We ran r²SCAN on Mg14CuMnO16 (#123) and found that its total magnetic moment per atom is 0.16 Bohr magnetons per atom.

We ran PET-OMAD-S (machine-learned potential) on gallium(III) nitride (GaN) (#194) (at 10 GPa) and found that its lowest Γ-point phonon frequency excluding acoustic modes (imaginary reported as negative) is -308.1 cm^-1.

When Cr2CN (P-6m2) (-3% uniaxial strain along [0001]) is calculated with RPBE, the calculated band gap is 0.00 eV.

We ran MACE-MPA-0 (machine-learned potential) on NdS (Fm-3m) and found that its G_Hill is 37.62 GPa, its Young's modulus E in the Hill approximation is 97.96 GPa, its single-crystal elastic constant C11 is 198.7 GPa, its single-crystal elastic constant C12 is 24.45 GPa, its single-crystal elastic constant C44 is 19.72 GPa and its Poisson's ratio (Hill) is 0.302.

We ran rigid-ion Morse (force field) on rutile SnO2 (P42/mnm) (-1.5% uniaxial strain along [001]) and found that its mean atomic volume is 11.9 Å^3/atom. As measured, unstrained SnO2 (P42/mnm) has a volume of 11.92 Å³/atom (diffraction).

When BN (P-6m2) (-2.4% biaxial strain in the (0001) plane, other dimensions held) is calculated with GW (G0W0 from PBE), the calculated minimum direct band gap is 6.372 eV. In the lab, BN (hexagonal (layered), P63/mmc) shows a smallest direct gap of 6.42 eV (film, 300 K, photocurrent excitation spectroscopy).

When Cu2NBr (#115) (on the lattice of Cu2NCl) is calculated with optB88-vdW, the average DOS within approximately ±0.2 eV of the Fermi level is 0.474 states/eV per atom and the mean magnitude of the group velocity on the Fermi surface is 4.242 10⁵ m/s.

We ran GGA-PBE on Mn2STe (#11) (-1.6% uniaxial strain along [001]) (remark: doubtful) and found that its average DOS within approximately ±0.2 eV of the Fermi level is 0.092 states/eV per atom.